Simulation summary

## TlGaPAs in Pmm2
DFT-PBEsol results
distance from Tl to its farthest first-shell neighbor: 2.651 Å

## PdCo$_{3}$Si$_{4}$ in R3, under 8 GPa pressure
GFN1-xTB (tight binding) results
V/N: 11.8 Å³/atom

## Zn$_{3}$Mg$_{2}$O$_{5}$ in Imm2
DFT-PBEsol results
lowest Γ-point phonon frequency excluding acoustic modes (imaginary reported as negative): 87.35 1/cm

## AlNb$_{4}$C$_{3}$ MAX phase
DFT-r2SCAN results
electronic DOS in a window of about ±0.4 eV centered on the Fermi energy: 0.290 states/eV per atom

## GeSiO$_{4}$ in P2$_{1}$, (001) in-plane biaxial strain of -1.5%
rigid-ion Morse (force field) results
direction-averaged in-plane stress σ$_{ip}$ (positive for tension): -0.254 GPa

## ThO$_{2}$ in Fm$\bar{3}$m
TPSS results
V/N: 14.7 Å³/atom
lab value: volume = 14.57 Å³/atom (diffraction)

## Ba2ZrPbO6 in Fm-3m
DFT-PBE results
V/N: 15.7 Å³/atom

## HfZrO4 in P-4m2, +3% biaxial strain in the (001) plane
DFT-PBE results
remark: without LO-TO splitting
highest Γ-point phonon frequency: 608 1/cm